DFT results

At the r2SCAN level, Fe2MoNSc [P4/mmm] (on the lattice of MoFe2GaN) shows a near-Fermi-level density of states (DOS, window half-width ≈ 0.2 eV) of 0.501 states/eV per atom, a spin polarization near EF of -73.62 % and a max. atomic spin moment ms of 2.186 μ_B. At the r2SCAN+D3(BJ)-ATM level, Mg6SO3Se2 [P1] (at 6 GPa) shows a mean electronic dielectric constant ε∞ of 4.260 and a static refractive index n(0) averaged over directions of 2.064. At the r2SCAN level, LaPPt [P63/mmc] shows a near-Fermi-level density of states (DOS, window half-width ≈ 0.2 eV) of 0.333 states/eV per atom, an isotropically averaged Drude plasma energy of 2.685 eV, an unscreened plasma energy in the basal plane of 3.041 eV, an ωp ∥ c of 1.768 eV, a direction-averaged ρλ of 32.89 10⁻¹⁶ Ω m² and a basal-plane ρλ of 26.64 10⁻¹⁶ Ω m². At the WC level, GeLa3Te2 [P-3m1] shows a formation energy of -1.40 eV/atom. At the r2SCAN level, CuS7SnY3 [P63] shows a min. optical phonon freq. at Γ (imag. as negative) of 45.58 cm^-1, a mean electronic dielectric constant ε∞ of 7.068 and a static refractive index n(0) averaged over directions of 2.659. At the r2SCAN level, Al5PAs3Sb [R3m] shows a hole effective mass (harmonic mean over directions) of 0.294 mₑ. At the vdW-DF-cx level, Heusler Co2GaMn [Fm-3m] (+2% biaxial strain in the (111) plane, other dimensions held) shows a magnetic moment per atom of 1.03 μB/atom. When unstrained Co2GaMn (cubic Heusler, Fm-3m) is measured, the saturation moment per atom is 1 μB. According to PET-MAD-S 1.6 (machine-learned potential), Lu2NSeF [C2/m] has a compression modulus of 79 GPa. At the HISS level, MoPt [Pmma] (+3.6% shear strain between [010] and [001]) shows a min. optical phonon freq. at Γ (imag. as negative) of 101.5 cm^-1. At the r2SCAN level, CuMg2Sc [P4mm] shows an a-axis length of 3.164 Å, a c-axis lattice parameter of 7.824 Å, a D_calc of 3.331 g/cm^3 and an avg. NN distance rNN of 2.846 Å. According to PBEsol, Ag3RbTe2 [P-3m1] has a volume of 34.3 Å³/atom. Experiment gives Ag3RbTe2 (C2/m) a volume of 28.47 Å³/atom (diffraction). At the r2SCAN level, Ba2ZnAl [R3m] shows a formation energy of -0.20 eV/atom. According to r2SCAN, CoRhTa [P63/mmc] (+3% biaxial strain in the (0001) plane, other dimensions held) has a near-Fermi-level density of states (DOS, window half-width ≈ 0.2 eV) of 0.987 states/eV per atom, an E(ε) − E(0) of 47.20 meV atom⁻¹ and an average in-plane stress (σxx + σyy)/2 (tensile > 0) of 17.03 GPa. At the PET-MAD-S 1.6 (machine-learned potential) level, AlCsTe2 [I4/mcm] shows a min. optical phonon freq. at Γ (imag. as negative) of 39.06 cm^-1, a mean κ_lat (T = 300 K) of 1.398 W m-1 K-1, a phonon thermal conductivity perpendicular to the c-axis at 300 K of 0.646 W m-1 K-1, a lattice thermal conductivity parallel to c (300 K) of 2.902 W m-1 K-1 and an average κL at 300 K (isotopically pure) of 1.409 W m-1 K-1. At the PBEsol+DMFT level, Cs2F6NaRh [Fm-3m] (+4.5% biaxial strain in the (001) plane) shows a largest long-lived d-shell local moment in the paramagnetic state of 0.028 μ_B and a max. d-shell μ_inst of 0.788 μ_B. According to PBEsol, Ti5W [Cmmm] has a volume of 16.4 Å³/atom. At the PBEsol level, CaCd2Te5Zn2 [Imm2] shows a formation energy of -0.55 eV/atom. According to r2SCAN+D3(BJ), S [Cmme] (at 2 GPa) (remark: without LO-TO splitting) has a top zone-centre optical mode of 756 cm^-1. Measurements on S (Fddd) at ambient pressure find a highest zone-centre phonon of 477 cm⁻¹ (the highest of the modes with A_g symmetry, below 20 K, by vibrational spectroscopy). According to r2SCAN-L, Au2In2SeTe3 [P1] has a calculated bandgap of 0.88 eV. According to PBEsol, BIn2NZr4 [P-3m1] has a formation energy of -0.84 eV/atom. According to r2SCAN+D3(BJ)-ATM, HfNbV4 [F-43m] has a near-Fermi-level density of states (DOS, window half-width ≈ 0.2 eV) of 1.859 states/eV per atom. According to PET-OMAD-S (machine-learned potential), Ru3V2Zn [P4/mmm] (-1.6% uniaxial strain along [001]) has a volume of 13.0 Å³/atom. According to LDA, Al6IrLa [P4/mmm] has a near-Fermi-level density of states (DOS, window half-width ≈ 0.2 eV) of 0.355 states/eV per atom. According to vdW-DF-cx, ScSiY [P4/nmm] has a formation energy of -0.70 eV/atom.